Calculated properties

anatase (TiO$_2$) by r²SCAN0 => highest phonon at Γ with LO-TO splitting 912 cm⁻¹
Ba$_4$Ru$_3$O$_{10}$ [Cmce] by PBE => formation energy -1.92 eV/atom
Tl$_2$Cu$_2$SnS$_4$ [Ibam] by PBE0 => computed least direct gap 2.44 eV
cubic RbCaF$_3$ by r²SCAN+D4 => volume 17.5 Å³/atom; vs observed: volume = 17.56 Å³/atom (diffraction)
skutterudite CoAs$_3$ [Im-3], on the r2SCAN structure by r²SCAN with spin-orbit coupling => computed band gap 0.17 eV; vs observed: band gap = 0.18 eV (skutterudite, polycrystal, hot-pressed, resistivity)
Na$_2$B$_8$O$_{13}$ [P2$_1$/c] by HSEsol => lattice constant a 8.422 Å, lattice constant b 17.779 Å, lattice constant c 6.493 Å, cell angle β 96.83 degrees
monoclinic NiP$_2$ by rVV10 => lattice constant a 6.597 Å, lattice constant b 5.652 Å, lattice constant c 5.675 Å, cell angle β 119.32 degrees; vs observed: a = 6.374, b = 5.616, c = 5.629 Å (single crystal, 100 K, single-crystal X-ray diffraction, on the paper's own axes)
C15 NdIr$_2$ by PBE0 => lattice constant a 7.624 Å; vs observed: a = 7.605 Å (diffraction)